First-principles data

Task: estimate the HISS result for InSiS$_3$ in P-31m, trigonal.
Answer: computed electronic band gap at the HISS level 2.55 eV and computed E$_g$^dir − E$_g$ (HISS) 0.77 eV

Task: estimate the HISS result for Na$_2$ZnSi$_2$O$_6$ in Fdd2, orthorhombic.
Answer: computed electronic band gap at the HISS level 6.87 eV and computed E$_g$^dir − E$_g$ (HISS) 0.06 eV

Q: What does HISS give for BaZnOS in Cmcm, orthorhombic?
A: The computed electronic band gap at the HISS level is 3.84 eV and the computed E$_g$^dir − E$_g$ (HISS) is 0.48 eV.
In experiments on BaZnOS (Cmcm), the band gap is 3.9 eV (powder, diffuse reflectance).

Task: estimate the HISS result for CuZn2AlTe4 in I-4.
Answer: computed electronic band gap at the HISS level 2.42 eV and computed E$_g$^dir − E$_g$ (HISS) 0.00 eV

Q: What does HISS give for BeSnAsP in Cc, monoclinic?
A: The computed electronic band gap at the HISS level is 1.66 eV and the computed E$_g$^dir − E$_g$ (HISS) is 0.14 eV.

Task: estimate the HISS result for BeAl$_2$SiN$_4$ in Pc, monoclinic.
Answer: computed electronic band gap at the HISS level 7.18 eV and computed E$_g$^dir − E$_g$ (HISS) 0.14 eV

Task: estimate the HISS result for Li2ZnGeO4 in Pc.
Answer: computed electronic band gap at the HISS level 6.06 eV and computed E$_g$^dir − E$_g$ (HISS) 0.00 eV

Q: What does HISS give for ZnBeSe$_2$ in I-42d, tetragonal?
A: The computed electronic band gap at the HISS level is 3.94 eV and the computed E$_g$^dir − E$_g$ (HISS) is 0.00 eV.

Q: What does HISS give for CuMg$_2$AlSe$_4$ in I-42m, tetragonal?
A: The computed electronic band gap at the HISS level is 3.30 eV and the computed E$_g$^dir − E$_g$ (HISS) is 0.00 eV.

Task: estimate the HISS result for SiC4N4H10 in P21.
Answer: computed electronic band gap at the HISS level 7.56 eV and computed E$_g$^dir − E$_g$ (HISS) 0.00 eV

Task: estimate the HISS result for cubic ZnS.
Answer: computed electronic band gap at the HISS level 3.98 eV and computed E$_g$^dir − E$_g$ (HISS) 0.00 eV
As measured, it has a band gap of 3.7 eV (zinc blende).

Task: estimate the HISS result for MgHg$_2$CdTe$_4$ in I-42m, tetragonal.
Answer: computed electronic band gap at the HISS level 1.35 eV and computed E$_g$^dir − E$_g$ (HISS) 0.00 eV

Task: estimate the HISS result for wurtzite ZnO in P63mc.
Answer: computed electronic band gap at the HISS level 3.45 eV and computed E$_g$^dir − E$_g$ (HISS) 0.00 eV
In experiments on it, the band gap is 3.4 eV (0 K).

Q: What does HISS give for Th2AsON in P3m1?
A: The computed electronic band gap at the HISS level is 1.76 eV and the computed E$_g$^dir − E$_g$ (HISS) is 0.21 eV.

Task: estimate the HISS result for BiAlTeCl4 in I-4.
Answer: computed electronic band gap at the HISS level 3.06 eV and computed E$_g$^dir − E$_g$ (HISS) 0.03 eV

Task: estimate the HISS result for Zn2SiO4-III in Pnma.
Answer: computed electronic band gap at the HISS level 5.71 eV and computed E$_g$^dir − E$_g$ (HISS) 0.00 eV
Experimentally, Zn2SiO4 (willemite, R-3) has a band gap of 5.4 eV.